At the LDA level, monoclinic Ni4Hg3Si3 (space group Pm, #6) shows a volume of 14.3 Å3/atom. According to PET-OMat-S (machine-learned potential), orthorhombic In2TlGaTe4 (space group I222, #23) (-3.6% isotropic strain within the (100) plane) has a volume of 31.4 Å3/atom. At the rev-vdW-DF2 level, TiNbMo2 (space group Imm2) (+2.4% biaxial strain in the (001) plane) shows a volume of 16.6 Å3/atom. At the MACE-MPA-0 (machine-learned potential) level, orthorhombic Zr2Ni2ZnGe (space group Amm2, #38) (under uniaxial strain of +2% in the [010] direction) shows a volume of 15.4 Å3/atom. According to PBEsol, AgCuAl (space group P3m1) (at 9 GPa) has a volume of 13.6 Å3/atom. According to PBEsol, orthorhombic InCuO (space group Cmme, #67) (5 GPa) has a volume of 14.8 Å3/atom. At the PET-OMat-S (machine-learned potential) level, monoclinic TaNb2N3 (space group C2/m, #12) shows a volume of 11.1 Å3/atom. According to PET-OMAD-S+D3(BJ) (machine-learned potential), monoclinic ordered Sb2Se1.5Te1.5 (space group P2/m, #10) has a volume of 27.2 Å3/atom. According to r²SCAN, hexagonal WRu (space group P-6m2, #187) has a volume of 14.7 Å3/atom. According to RPBE, AgAu2Sn (space group F-43m) has a volume of 20.5 Å3/atom. At the PBE level, ZrHf3O8 (space group P-4m2) (at 12 GPa) shows a volume of 13.4 Å3/atom. According to PBEsol, tetragonal ordered Hf0.5Ti0.5O2 (space group I41/amd, #141) has a volume of 12.0 Å3/atom. According to optB88-vdW, tetragonal SnBiSbS4 (space group I-4m2, #119) has a volume of 26.7 Å3/atom. At the PBEsol level, hexagonal niobium carbide (NbC) (space group P-6m2, #187) shows a volume of 11.3 Å3/atom. Experiment gives NbC (Fm-3m) a volume of 11.16 Å³/atom (diffraction). According to MACE-MPA-0 (machine-learned potential), trigonal ordered Hg0.25Mg0.75S0.5Se0.5 (space group P3m1, #156) (-3% isotropic strain within the (11-20) plane) has a volume of 25.5 Å3/atom. At the PET-OMat-S (machine-learned potential) level, rhombohedral Mn3Co4 (space group R-3m, #166) shows a volume of 10.3 Å3/atom. At the PET-OMat-S (machine-learned potential) level, MgLu2S4 (space group Fd-3m) (+2.4% biaxial strain in the (001) plane) shows a volume of 24.1 Å3/atom. In experiments on unstrained MgLu2S4 (Fd-3m), the volume is 23.44 Å³/atom (diffraction). At the PET-OMAD-S (machine-learned potential) level, orthorhombic VW3 (space group Cmmm, #65) shows a volume of 15.1 Å3/atom. At the rev-vdW-DF2 level, orthorhombic platinum silicide (space group Pnma, #62) shows a volume of 15.3 Å3/atom. In experiments on PtSi (Pnma), the volume is 14.79 Å³/atom (diffraction). According to PBE, orthorhombic ordered PbS0.4Se0.4Te0.2 (space group Amm2, #38) has a volume of 30.5 Å3/atom. At the SevenNet-l3i5 (machine-learned potential) level, orthorhombic CdHgPBr (space group Pmm2, #25) (2 GPa) (remark: doubtful: it relaxed to a cell whose proportions differ from the given one's by over 8%) shows a volume of 29.4 Å3/atom. According to PBE, hexagonal ordered Hf0.5Zr0.5N (space group P-6m2, #187) has a volume of 11.9 Å3/atom. According to PBEsol, rhombohedral rubidium hexafluorophosphate (RbPF6) (space group R-3, #148) (remark: doubtful: two programs disagree under PBEsol) has a volume of 14.8 Å3/atom. At the PET-OMAD-S (machine-learned potential) level, orthorhombic YSc2InN4 (space group Cmme, #67) shows a volume of 12.3 Å3/atom. At the Buckingham (force field) level, anatase TiO2 (space group I41/amd) (started as anatase) shows a volume of 11.3 Å3/atom. As measured, it has a volume of 11.17 Å³/atom (diffraction). At the PBEsol level, tetragonal ordered CsSn0.5Ge0.5Cl3 (space group P4/mmm, #123) shows a volume of 31.0 Å3/atom. According to rVV10, orthorhombic Pb2BiTaO6 (space group Pmm2, #25) has a volume of 17.3 Å3/atom. According to SevenNet-0 (machine-learned potential), tetragonal TaVO5 (space group I4mm, #107) has a volume of 17.6 Å3/atom. In experiments on TaVO5 (Pnma), the volume is 16.19 Å³/atom (diffraction). At the SevenNet-0 (machine-learned potential) level, rhombohedral K4AsF (space group R-3m, #166) (remark: doubtful: it relaxed to a cell whose proportions differ from the given one's by over 8%) shows a volume of 29.9 Å3/atom. According to PBEsol, CrB-type calcium monosilicide has a volume of 23.2 Å3/atom. In the lab, CaSi (Cmcm) shows a volume of 24.22 Å³/atom (diffraction). According to r²SCAN, monoclinic HfZrTi4N6 (space group C2/m, #12) has a volume of 10.4 Å3/atom. According to r²SCAN, monoclinic ordered RuGe0.25Si0.75 (space group P21, #4) (10 GPa) has a volume of 12.8 Å3/atom.